DFT results

* pyrite-type N2Si, point defect Ti(Si), site fraction 1/16: PBEsol (remark: doubtful) calculated largest spacing between adjacent energy levels near the Fermi level 2.892 eV
* BiI6Na2Tl (space group R3): HSE06 calculated largest spacing between adjacent energy levels near the Fermi level 2.913 eV, calculated E_gap (HOMO-LUMO) 2.913 eV
* monoclinic O3W (space group P2_1/c), point defect Re(W) (site 1 of 2), site fraction 1/8: HSE06 (remark: doubtful) calculated largest spacing between adjacent energy levels near the Fermi level 1.601 eV; vs observed: undoped O3W (P21/c): band gap 2.8 eV (approximate)
* BaNiO8Se2 (space group R-3), point defect P(O) (3-fold site), site fraction 1/32: HSE06 (remark: doubtful: the cell isn't fully relaxed) calculated largest spacing between adjacent energy levels near the Fermi level 2.368 eV, calculated E_gap (HOMO-LUMO) 2.368 eV, total magnetization of the cell 7 μB, largest local magnetic moment (spin contribution) 1.774 μB
* Cs3TeO4F (space group P-43m), As substituting for O, 1 in 16: r2SCAN calculated largest spacing between adjacent energy levels near the Fermi level 1.294 eV, calculated E_gap (HOMO-LUMO) 0.000 eV
* S5TeZn6 (space group C2), neutral point defect v(S) (site 3 of 3), supercell size: 36 atoms: HSE06 calculated largest spacing between adjacent energy levels near the Fermi level 2.774 eV, calculated E_gap (HOMO-LUMO) 2.774 eV
* Ba2BiNbO6 (space group I4/m), neutral O vacancy (4-fold site), 40-atom cell: HISS calculated largest spacing between adjacent energy levels near the Fermi level 2.206 eV, calculated E_gap (HOMO-LUMO) 2.206 eV; vs observed: Ba2BiNbO6 (double perovskite, R-3): band gap 2.8 eV (film, 300 K, UV-vis-NIR absorption)
* BaBOF3 (space group P21/c), S substituting for F (site 1 of 3), 1 in 24: HSE06 calculated largest spacing between adjacent energy levels near the Fermi level 4.751 eV, calculated E_gap (HOMO-LUMO) 2.047 eV, total magnetization of the cell 1 μB, largest local magnetic moment (spin contribution) 0.463 μB
* wolframite-type MgO4W (space group P2/c), point defect Rh(W), site fraction 1/8: HSEsol calculated largest spacing between adjacent energy levels near the Fermi level 2.101 eV, calculated E_gap (HOMO-LUMO) 2.101 eV, total magnetization of the cell 3 μB, largest local magnetic moment (spin contribution) 1.162 μB; vs observed: undoped MgO4W (wolframite, P2/c): band gap 4.06 eV (direct, optical absorption)
* Pb3HfZr2O9 (space group P3m1): DSH calculated largest spacing between adjacent energy levels near the Fermi level 4.705 eV, calculated E_gap (HOMO-LUMO) 4.705 eV
* BC4CuN4 (space group P-43m), point defect Sb(Cu), site fraction 1/4: DD-RSH-CAM calculated largest spacing between adjacent energy levels near the Fermi level 3.590 eV, calculated E_gap (HOMO-LUMO) 3.590 eV
* ordered GeS0.25Se0.5Te0.25 (space group Pm), point defect Ga(Ge) (next to 2 Se and 1 Te), x_Ga = 6.25%: rev-vdW-DF2 calculated largest spacing between adjacent energy levels near the Fermi level 0.309 eV, calculated E_gap (HOMO-LUMO) 0.000 eV
* beta-FeLiO4P: HSEsol (remark: doubtful) calculated largest spacing between adjacent energy levels near the Fermi level 3.067 eV
* BrIPb (space group R-3m), neutral point defect Pb(i), supercell size: 24 atoms: DD-RSH-CAM (remark: doubtful) calculated largest spacing between adjacent energy levels near the Fermi level 1.615 eV
* F4Pd, point defect Pt(Pd) in a sheet, site fraction 1/4: HISS (remark: doubtful) calculated largest spacing between adjacent energy levels near the Fermi level 1.682 eV
* B6O13Zn4 (space group I-43m), point defect Se(O) (4-fold site), x_Se = 7.69%: r²SCAN+D3(BJ) calculated largest spacing between adjacent energy levels near the Fermi level 5.179 eV, calculated E_gap (HOMO-LUMO) 5.179 eV; vs observed: undoped B6O13Zn4 (I-43m): band gap 5.71 eV (UV cutoff edge in transmission)
* ordered Sn0.125Ge0.875Se0.875Te0.125 (space group Pmm2): HISS calculated largest spacing between adjacent energy levels near the Fermi level 0.357 eV, calculated E_gap (HOMO-LUMO) 0.357 eV
* cubic BaO3Sn (space group Pm-3m), point defect S(O), x_S = 8.33%: r2SCAN calculated largest spacing between adjacent energy levels near the Fermi level 0.772 eV, calculated E_gap (HOMO-LUMO) 0.772 eV; vs observed: undoped BaO3Sn (perovskite, Pm-3m): band gap 3.1 eV
* AsIn6P5 (space group Pmm2), neutral point defect v(P) (site 3 of 3), supercell size: 24 atoms: HSE06 calculated largest spacing between adjacent energy levels near the Fermi level 0.509 eV, calculated E_gap (HOMO-LUMO) 0.000 eV
* RbAlPH (space group P63mc), As substituting for P, 1 in 18: HSE06 calculated largest spacing between adjacent energy levels near the Fermi level 2.921 eV, calculated E_gap (HOMO-LUMO) 2.921 eV
* BiCa2O6Sc (space group P2_1/c), point defect As(Bi), site fraction 1/4: r2SCAN calculated largest spacing between adjacent energy levels near the Fermi level 2.519 eV, calculated E_gap (HOMO-LUMO) 2.519 eV
* CN2Rb2 (space group C2/m), neutral point defect Rb(i), supercell size: 35 atoms: optB88-vdW calculated largest spacing between adjacent energy levels near the Fermi level 2.171 eV, calculated E_gap (HOMO-LUMO) 0.369 eV
* ramsdellite O2Ti: M06-2X calculated largest spacing between adjacent energy levels near the Fermi level 7.523 eV, calculated E_gap (HOMO-LUMO) 7.523 eV; vs observed: O2Ti (TiO2(B)): band gap 3.0 eV (n-type)
* LaO6PtSb (space group P312), neutral point defect v(Sb), supercell size: 54 atoms: r2SCAN calculated largest spacing between adjacent energy levels near the Fermi level 1.675 eV, calculated E_gap (HOMO-LUMO) 0.073 eV